Computed values

zircon-type scandium vanadate in No. 141, under an applied pressure of 8 GPa / DFT-HSE06 / volume: 11 A^3/atom; vs expt.: ScVO4 (I41/amd) at ambient pressure: volume 11.79 Å³/atom (296 K, diffraction)
Ta$_2$WNbC$_2$ in No. 6 / DFT-PBEsol / room-temperature resistivity: 16 μΩ·cm
MgMoRh$_2$ in No. 123 / HISS / theoretical E$_{gap}$: 0.0 eV
HfZrSe$_3$Te in No. 156, uniaxial [1-100] strain of -2.25% / rVV10 (remark: without LO-TO splitting) / highest Γ-point phonon frequency: 241 1/cm
CsRhTe$_2$ in No. 166 / DFT-HSE06 / theoretical minimum direct energy gap: 1.187 eV
Hf$_2$S$_2$SeTe in No. 156 / r2SCAN+rVV10+SOC / volume: 25 A^3/atom
Zr$_2$VAlN$_2$ in No. 44, at the lattice parameters of Ti$_2$VAlN$_2$ / DFT-r2SCAN (remark: doubtful: the average over energy may be far from the value at the Fermi level itself, and can even change the other way) / mean density of states in a window of roughly ±0.2 eV centred on E$_F$: 0.560 states/eV per atom
Ti$_2$Te in No. 194 / DFT-HSE06 / lowest Γ-point phonon frequency excluding acoustic modes (imaginary reported as negative): 80.03 1/cm
YScInN$_3$ in No. 107, (001)-plane biaxial strain: +1.6%, cell clamped out of plane / DFT-PBEsol / energy relative to the unstrained structure: 7.693 meV/atom / avg. in-plane stress (+ = tension): 6.069 GPa
sodium tetrachloromercurate(II) in No. 65 / PET-OMAD-S+D3(BJ) (machine-learned potential) / Voigt–Reuss–Hill shear modulus: 10.51 GPa / polycrystalline Young's modulus (Hill): 26.52 GPa / ω$_{max}$(Γ) of the simulation cell: 220.6 1/cm / Poisson's ratio (Voigt–Reuss–Hill average): 0.262 / longitudinal sound speed in the polycrystalline material: 2.883 km/s / transverse acoustic velocity v$_T$ in polycrystalline form: 1.636 km/s
La$_2$AsTe in No. 123 / DFT-HSE06 (remark: without LO-TO splitting) / highest Γ-point phonon frequency: 174 1/cm
In$_3$BN$_2$P$_2$ in No. 115, biaxially strained by -0.75% in the (001) plane / DFT-HSE06 / volume: 16 A^3/atom
Ba$_2$ZrTiO$_6$ in No. 225, uniaxial [111] strain of -1.5% / rigid-ion Morse (force field) / energy relative to the unstrained structure: 2.550 meV/atom / uniaxial normal stress (compression negative): -3.978 GPa
NaCaLaH$_6$ in No. 143 / DFT-HSE06 / formation energy: -0.5 eV atom⁻¹
In$_2$Ge$_2$ScGaTe$_6$ in No. 5 / MACE-MPA-0 (machine-learned potential) / ω$_{max}$(Γ) of the simulation cell: 158.6 1/cm
magnesium silver antimonide in No. 216 / DFT-PBEsol / mean density of states in a window of roughly ±0.2 eV centred on E$_F$: 0.163 states/eV per atom / ⟨v$_F$⟩: 7.203 10⁵ m/s / orientationally averaged unscreened plasma frequency: 3.097 eV / bulk resistivity × MFP, directional mean: 37.93 10⁻¹⁶ Ω m²
LaYAgMg in No. 99 / DFT (LDA) (remark: doubtful: it includes the strain energy of another functional's geometry) / formation energy: -0.2 eV atom⁻¹
BaPtSe in No. 194 / DFT-PBEsol / formation energy: -1.1 eV atom⁻¹
Hf$_4$IrAg in No. 123 / DFT-r2SCAN / unit cell dimension a: 3.239 angstrom / lattice constant c: 11.24 angstrom / density: 14.28 g/cc / mean NN distance: 2.912 angstrom / average bond length from Ag to its 12 closest atoms: 3.078 angstrom
CsRbOsO$_2$F$_4$ in No. 8 / DFT-r2SCAN / average bond length from Rb to its 12 closest atoms: 3.118 angstrom / average bond length from Cs to its 12 closest atoms: 3.125 angstrom
TaWCSe$_2$ in No. 156 / BEEF-vdW / mean density of states in a window of roughly ±0.2 eV centred on E$_F$: 0.386 states/eV per atom
ordered In$_{0.5}$Al$_{1.5}$O$_3$ in No. 8 / SevenNet-0 (machine-learned potential) / K$_0$: 154 GPa
Ga$_7$N$_3$Sb$_4$ in No. 146 / DFT-PBEsol / mean density of states in a window of roughly ±0.4 eV centred on E$_F$: 0.188 states/eV per atom
NaSnAs in No. 160 / DFT-PBEsol / θ$_D$^el: 217.3 K
Ir$_4$NiAu in No. 123 / AM05+SOC / mean density of states in a window of roughly ±0.2 eV centred on E$_F$: 1.162 states/eV per atom
ordered CdS$_{0.8}$Te$_{0.2}$ in No. 119 / DSH / theoretical minimum direct energy gap: 1.744 eV; vs expt.: CdS0.8Te0.2 (alloy, wurtzite, P63mc): optical gap 2.0 eV (film, direct allowed transition, optical transmission)
BaIrSiO$_6$ in No. 149 / LAK / net spin moment: 0.3 μB/atom
stannite Cu2ZnSiS4 in I-42m / PET-OMAD-S (machine-learned potential) (remark: without LO-TO splitting) / highest Γ-point phonon frequency: 497 1/cm
TaNbIn in I4mm / DFT-r2SCAN / formation energy: 0.0 eV atom⁻¹
alpha-gallium(III) oxide, biaxially strained by -2.4% in the (10-10) plane / DFT-r2SCAN / energy relative to the unstrained structure: 14.27 meV/atom / avg. in-plane stress (+ = tension): -10.06 GPa
nickel monosulfide in No. 225 / DFT (LDA) / formation energy: -0.4 eV atom⁻¹; vs expt.: NiS (millerite, R3m): formation enthalpy -82 kJ/mol, or -0.425 eV/atom (298.15 K)
rock-salt niobium monocarbide, uniaxial [111] strain of +1.5% / PET-MAD-S 1.6 (machine-learned potential) / lowest Γ-point phonon frequency excluding acoustic modes (imaginary reported as negative): 416.1 1/cm